DFT results

Formula, Space group, Case, Functional, Remark, Result, experiment
Cu2RhCoAl4, P4/mmm, -, LDA, doubtful: it includes the strain energy of another functional's geometry, formation energy from the elements -0.53 eV per atom, -
ordered Mg0.5Zn0.5O, R-3m, +1.5% biaxial strain in the (0001) plane, SevenNet-l3i5 (machine-learned potential), -, E_strained − E_unstrained 4.251 meV/atom; avg. in-plane stress (+ = tension) 4.521 GPa, -
LiSi2N3, Cmc21, -, LDA, -, calculated band gap 4.93 eV, "optical gap = 6.4 eV (the energy of exciton creation, at an unstated temperature, by diffuse reflectance)"
YPd3, Pm-3m, on the lattice of YAl3, PBEsol, -, compression modulus 77 GPa, -
CdSn3O4, -, "2D sheet, +2% uniaxial strain in its plane, at right angles to a shortest lattice vector", HSE06@PBE, doubtful, E_vac − E_VBM 5.12 eV, -
Te2MoO9, Cmmm, -, PBE, doubtful: the gap is so narrow that the bands may be crossed or inverted, calculated minimum direct energy gap 1.171 eV, -
ZrTiO4, P21, -1.5% uniaxial strain along [010], PBE, -, calculated band gap 2.61 eV, "unstrained ZrTiO4 (alloy, Pbcn): band gap = 3.65 eV (diffuse reflectance at room temperature)"
CuCoNi2, F-43m, -, r2SCAN, -, average DOS within approximately ±0.2 eV of the Fermi level 0.820 states/eV per atom; average Fermi velocity 2.966 10⁵ m/s; spin polarisation near the Fermi level -63.67 %; maximum atom-resolved spin moment 1.965 μB, -